Simulation summary

[PBEsol] Mn3FeB4 (Pc): density = 6.840 g/cm³, mean distance to the nearest neighbour = 1.963 Å, lattice constant a = 4.122 Å, lattice constant b = 4.122 Å, lattice constant c = 7.818 Å, β of the conventional cell = 105.3 °
[SCAN+rVV10] (100) CoNiCu surface (P4/nmm), slab thickness = 3.7 Å: density of states within about 0.2 eV of the Fermi level = 0.680 states/eV per atom, spin polarisation near the Fermi level = -54.75 %, largest spin moment on one atom = 2.074 μB
[HSE06] MnCuGa (P63/mmc): density of states within about 0.2 eV of the Fermi level = 0.314 states/eV per atom, spin polarisation near the Fermi level = -39.49 %, largest spin moment on one atom = 4.184 μB
[r2SCAN+D3(BJ)] ZrSnS4 (C2/c): computed band gap = 0.90 eV
[LDA] MgZrIrCo (F-43m): density of states within about 0.4 eV of the Fermi level = 0.465 states/eV per atom
[MACE-MPA-0 (machine-learned potential)] Sc3GeN2 (P63/mmc), C_N, on 1 of 12 sublattice sites: substitution energy = 2.49 eV
[HSE06] BaZn5 (Cmcm), La_Ba, on 1 of 4 sublattice sites: density of states within about 0.4 eV of the Fermi level = 0.330 states/eV per atom
[optB86b-vdW] KSnF3 (P21/m), Na_K, on 1 of 6 sublattice sites (remark: doubtful: it includes the strain energy of another functional's geometry): substitution energy = 0.41 eV
[HSEsol] Ti2MoAl, (110)-oriented film, ≈14 Å thick, Ti → W substitution at the outermost Ti sites: density of states within about 0.2 eV of the Fermi level = 0.471 states/eV per atom
[r2SCAN+D3(BJ)] Sc8As3PSe4 (R-3m) (remark: doubtful: it includes the strain energy of another functional's geometry): energy of formation = -1.84 eV/atom
[r2SCAN+D3(BJ)] ordered Hf0.5Ti0.5SSe (Pm), two-dimensional (2D) nanosheet, number of layers: 3: cleavage energy = 0.36 J/m2
[HSE06] Nb2Zr2B3 (C2/m): density of states within about 0.4 eV of the Fermi level = 0.277 states/eV per atom, shear modulus (Hill average) = 112.6 GPa, Young's modulus (Hill average) = 277.1 GPa, highest zone-centre vibration of the computed cell = 642.9 cm⁻¹, Poisson's ratio (Hill average) = 0.231, longitudinal speed of sound in a polycrystal = 7.066 km/s
[HSE06] A15 V3Au (Pm-3n), In_Au, on 1 of 8 sublattice sites: density of states within about 0.4 eV of the Fermi level = 0.768 states/eV per atom
[r2SCAN+D3(BJ)] ordered Bi2Te0.5Se2.5 (Cm): mean electron mass = 0.15 m_e
[HSE06] Hf2AlN MAX phase (P63/mmc), neutral N-on-Al antisite, 32-atom cell, from the pure elements (remark: doubtful: it includes the strain energy of another functional's geometry): defect formation energy = 1.67 eV
[PBEsol] Sc2Au4ZnGa (R-3m), (11-20) surface, 11.5 Å film: work function = 4.28 eV
[SOGGA] LaAg2Zn2, (100) film, about 8 Å thick (on the ordered crystal's own axes): density of states within about 0.2 eV of the Fermi level = 0.598 states/eV per atom
[r2SCAN] Zr7CN6 (C2/m), neutral N vacancy (site 2 of 3), 42-atom cell: density of states within about 0.4 eV of the Fermi level = 0.309 states/eV per atom
[PBEsol] Sr3HfFe2O9 (P-3m1), Mn_Fe, on 1 of 6 sublattice sites (remark: doubtful: the cells may differ in a second way, such as a distortion that only some of them made, so their differences needn't come from the stated change): largest spin moment on one atom = 2.956 μB
[SG4] In5Ge, (010)-oriented film, ≈8 Å thick, In → Al substitution at the outermost In sites: density of states within about 0.2 eV of the Fermi level = 0.498 states/eV per atom
[r2SCAN] ordered Ga0.75Al1.25NP (Pm), neutral V_P (site 1 of 4), supercell size: 32 atoms: net spin moment of the cell = 0.996 μB, largest spin moment on one atom = 0.122 μB
[r2SCAN+rVV10] (001) HfFe4Ge6 surface (I-42m), slab thickness = 8.6 Å: work function = 5.15 eV
[HSE06] KHSeO3 (P-1), (001) surface, 11.7 Å film: ionization energy = 6.27 eV
[PBEsol] Sr3HfV2O9 (P-3m1), neutral v_O (next to 2 V), vs. pure elements, 30 atoms/cell: defect formation energy = 5.05 eV
[WC] Fe2Pt3Ni3 (F222), neutral V_Pt (next to 4 Fe, 6 Ni and 2 Pt), vs. pure elements, 32 atoms/cell (remark: doubtful: it includes the strain energy of another functional's geometry): defect formation energy = 2.68 eV
[LDA] (110) MgLa2O4 surface (Cmce), slab thickness = 5.0 Å: electron affinity = 1.74 eV
[r2SCAN] AgNiO2 (C2/c): density of states within about 0.2 eV of the Fermi level = 0.148 states/eV per atom, spin polarisation near the Fermi level = 99.92 %, largest spin moment on one atom = 0.913 μB; vs observed: AgNiO2 (2H hexagonal, charge-ordered sqrt3 x sqrt3 cell, P6322): ordered moment 1.522 μB (for Ni, 4 K, neutron powder diffraction)
[HSE06] La2AgCu (P4/mmm) (remark: doubtful: it includes the strain energy of another functional's geometry): energy of formation = -0.21 eV/atom
[MS0] Co3Ni3In2 (Fmmm) (remark: doubtful: it includes the strain energy of another functional's geometry): energy of formation = 0.01 eV/atom
[rev-vdW-DF2] ordered In0.875Ga0.125S (Cm): hole mass (harmonic mean over directions) = 0.219 m_e, energy of mixing from GaS and InS in the P63/mmc structure = 9.693 meV/atom
[TASK] Zr3AlS (Cmcm), neutral Al_i, supercell size: 30 atoms: density of states within about 0.4 eV of the Fermi level = 0.500 states/eV per atom
[PBE0] CuF3 (P6322), neutral F vacancy, 24-atom cell (remark: doubtful: the cells may be in different spin or electronic states, so their differences needn't come from the stated change): net spin moment of the cell = 1 μB